DFT results

Calculations on Ca3RhCu (Pmmn) with HISS (remark: doubtful) yield a density of states within about 0.2 eV of the Fermi level of 0.467 states/eV per atom.
Calculations on the (100) surface plane of GeSc2Te4 (I-4m2) (8.7 Å film) with DFT-HSE06 yield an ionization potential of 5.02 eV.
With DFT-r2SCAN, we obtain for As on the Sn site (AsSn) in Pd6SnBi2 (Cm) (1 in 4) a lattice constant a of 5.685 Å, a lattice constant b of 5.687 Å, a lattice constant c of 11.09 Å, a mean distance from the doped site to its 12 nearest neighbours of 2.859 Å and a change in volume per atom of -0.332 %.
With DFT-PBEsol, we obtain for MoW3Os2Te8 (P1) (remark: doubtful: the gap is so narrow that the bands may be inverted) a mean electron mass of 0.63 electron masses.
Calculations on SmFeO3 (Pnma) with DFT-PBEsol yield an energy of formation of -2.30 eV per atom. Experiment gives SmFeO3 (Pnma) a formation enthalpy of -1367 kJ/mol (compiled experimental thermochemistry).
Calculations on the (001) surface plane of Na3Ca2BiO6 (Fddd) (5.0 Å film) with DFT-HSE06 yield a calculated band gap of 2.89 eV.
With r2SCAN+SOC, we obtain for a neutral vacancy on the Ti sublattice (VTi) (next to 4 Ge, 6 Si and 4 Ta) in Ti2Ta2Ge3Si5 (C2) (24-atom cell) a density of states within about 0.4 eV of the Fermi level of 0.288 states/eV per atom.
Calculations on Cd4Se2STe (Cm) with DFT-PBEsol (remark: doubtful: the gap is so narrow that the bands may be inverted) yield a hole mass (harmonic mean over directions) of 0.144 m_e.
With DFT-PBEsol, we obtain for neutral Pu on the In site (PuIn) in Pu2Ni2In (P4/mbm) (30-atom cell) (remark: not the ground state) a mean outward shift of the defect site's first shell of neighbours of 0.055 Å and a largest shift of a host atom of 0.055 Å.
Calculations on the (100) surface plane of HfTaSi (P4/nmm) (5.7 Å film) with SCAN+rVV10 yield a surface energy of 2.81 J/m².
With MS1, we obtain for a neutral Mg self-interstitial (Mg_i) in Mg4Pd2Sn5 (P2/m) (33-atom cell, from the pure elements) (remark: doubtful: it includes the strain energy of another functional's geometry) a defect formation energy of 0.78 eV.
With r2SCAN-L, we obtain for GaBP2 (Cmmm) a mean electron mass of 0.24 electron masses.
Calculations on ErIr2Si2 (I4/mmm) with DFT-PBEsol yield a lattice constant a of 4.038 Å, a lattice constant c of 9.907 Å, a density of 12.50 g/cm³, a mean distance to the nearest neighbour of 2.527 Å and a shortest distance between two atoms of 2.383 Å.
With DFT-HSE06, we obtain for Mn2AlGaGe2 (Imma) a density of states within about 0.4 eV of the Fermi level of 0.269 states/eV per atom, a spin polarisation near the Fermi level of -12.14 % and a largest spin moment on one atom of 3.949 μB.
With DFT-r2SCAN, we obtain for MnGaSn (I4/mmm) (remark: doubtful) a volume of 19.0 Å³ per atom.
With rVV10, we obtain for a neutral Se-on-S antisite (site 1 of 3) in Hf4S3Se3Te2 (P1) (24-atom cell, from the pure elements) (remark: doubtful: it relaxed to a cell whose proportions differ from the given one's by over 8%) a defect formation energy of 0.57 eV.